Computed values

Crystal; Space group; Case; measured; Method; Remark; Result
orthorhombic Pb3HfSn2O9; Cmmm; -; -; PBEsol; doubtful; m_e* 0.30 m0
tetragonal AsF5; I4/m; biaxially strained by -0.8% in the (001) plane; -; PBE+D3; doubtful: it relaxed to a cell whose proportions differ from the given one's by over 8%; "ΔE vs. the undeformed cell 0.293 meV atom⁻¹; average in-plane stress (tensile positive) -0.417 GPa"
HfMoSi; Ima2; -; -; PBEsol; -; average volume per atom 16.0 Å³ per atom
Ge2BiScO5; P3m1; -; -; rev-vdW-DF2; -; N(E) within ~0.2 eV of E_F 0.243 states/eV per atom
orthorhombic ordered Ta0.5Nb0.5B; Amm2; -; -; PBEsol; -; "unit-cell parameter a 3.149 angstrom; lattice parameter b 3.269 angstrom; c 8.665 angstrom; density 11.00 g/cc; average nearest-neighbor distance 2.135 angstrom; smallest first-neighbour distance of tantalum 2.388 angstrom"
monoclinic TaW6Mo; P2/m; biaxially strained by +2% in the (001) plane; -; r2SCAN; -; N(E) within ~0.2 eV of E_F 0.382 states/eV per atom
InGa3Se2S2; P3m1; -1% uniaxial strain along [11-20]; -; PBE+D3(BJ); -; average volume per atom 24.1 Å³ per atom
orthorhombic ordered Sn0.25Ge0.25Si0.5O2; Imm2; +2.4% biaxial strain in (100), no Poisson relaxation; -; SevenNet-l3i5 (machine-learned potential); -; "ΔE vs. the undeformed cell 19.92 meV atom⁻¹; average in-plane stress (tensile positive) 13.17 GPa"
hexagonal WN; P63mc; -; -; PBEsol; -; "N(E) within ~0.2 eV of E_F 0.666 states/eV per atom; avg. Fermi velocity v_F 4.010 10⁵ m/s; E − E(WC-type) 64.72 meV atom⁻¹"
W4Ti3; I4mm; -; -; PBEsol; -; average volume per atom 16.1 Å³ per atom
Ni2GeSi; Pmc21; -2.4% uniaxial strain along [100]; -; r2SCAN; -; electronic density of states at the Fermi level N(E_F) 0.292 states/eV per atom
monoclinic TiSi2O6; C2; -; -; PBE; -; average volume per atom 15.4 Å³ per atom
Sc2Ge2Te5; P-3m1; +2.4% biaxial strain in the (0001) plane; -; rev-vdW-DF2; -; calculated E_g^dir 0.723 eV
trigonal Ru3Ir; P-3m1; -; -; PBEsol; -; average volume per atom 13.5 Å³ per atom
hexagonal MnSi; P63/mmc; -; MnSi (P213): band gap = 0 eV (a metal, no gap); PBEsol; -; calculated energy gap 0.00 eV
Mo2CSi; R-3m; -; -; revTPSS; doubtful: it includes the strain energy of another functional's geometry; heat of formation -0.16 eV/atom
AuCuSn2; P-3m1; +3.6% uniaxial strain along [0001]; unstrained AuCuSn2 (P-3m1): a = 4.26, c = 5.269 Å (single crystal, X-ray diffraction); PBEsol; -; "unit-cell parameter a 4.180 angstrom; c 5.426 angstrom; density 10.07 g/cc; average nearest-neighbor distance 2.711 angstrom; smallest first-neighbour distance of copper 2.710 angstrom"
rhombohedral In4Al3P3As4; R3m; biaxially strained by +1% in the (0001) plane; -; PBE; -; average volume per atom 26.1 Å³ per atom
orthorhombic Sr2CuO3; Immm; [010] axis strained uniaxially by +1.5%; -; r2SCAN; -; "N(E) within ~0.2 eV of E_F 0.115 states/eV per atom; ΔE vs. the undeformed cell 1.605 meV atom⁻¹; uniaxial stress σ (positive in tension) 2.466 GPa"
ordered TiS1.5Se0.5; -; atomically thin sheet, uniaxial strain of +2% parallel to the shortest primitive vector; -; LDA; -; valence band maximum below the vacuum level 6.51 eV
orthorhombic TiWO5; Amm2; biaxially strained by +1.2% in the (010) plane; -; r2SCAN; -; average volume per atom 13.1 Å³ per atom
tetragonal HgCuH2O2; P-4m2; -; -; LDA; -; N(E) within ~0.2 eV of E_F 0.183 states/eV per atom
trigonal Ti5NbN6; P-3m1; -; -; r2SCAN; -; "unit-cell parameter a 3.010 angstrom; c 14.88 angstrom; density 5.921 g/cc; average nearest-neighbor distance 2.125 angstrom"
trigonal HfSnS4; P-3m1; -; -; rev-vdW-DF2; -; bulk modulus B_0 40 GPa
rhombohedral Li2Mg2CO; R3m; -; -; PBEsol; -; heat of formation -0.63 eV/atom
hexagonal LuAuSn; P63mc; at a pressure of 4.5 GPa; LuAuSn (F-43m) at ambient pressure: volume = 23.58 Å³/atom (diffraction); WC; -; average volume per atom 21.3 Å³ per atom
WMoSe4; P-6m2; -; WMoSe4 (alloy, P63/mmc): smallest direct gap = 1.56 eV (optical absorption at room temperature); HSE06; -; calculated E_g^dir 1.834 eV
GeSi3; P3m1; -2.4% biaxial strain in the (0001) plane; -; GLLB-SC; -; calculated E_g^dir 1.417 eV
monoclinic SnSSe; P2/m; [001] axis strained uniaxially by +2%; -; PBE+D3; -; average volume per atom 25.2 Å³ per atom
monoclinic TiSiO4; P2; -; -; MACE-MPA-0 (machine-learned potential); -; bulk modulus B_0 20 GPa
trigonal ordered InP0.5As0.5; P3m1; -; -; LDA; doubtful; "C44 24.11 GPa; polycrystalline Poisson's ratio ν (Hill average) 0.299; empirically estimated Vickers hardness 4.380 GPa; aggregate compressional wave velocity V_P 4.363 km/s; transverse acoustic velocity v_T in polycrystalline form 2.337 km/s; Debye temperature from elastic wave velocities 261.5 K"
orthorhombic Ge2CO6; C222; -; -; r2SCAN; doubtful; hole effective mass m_h* harmonically averaged over directions 3.367 m0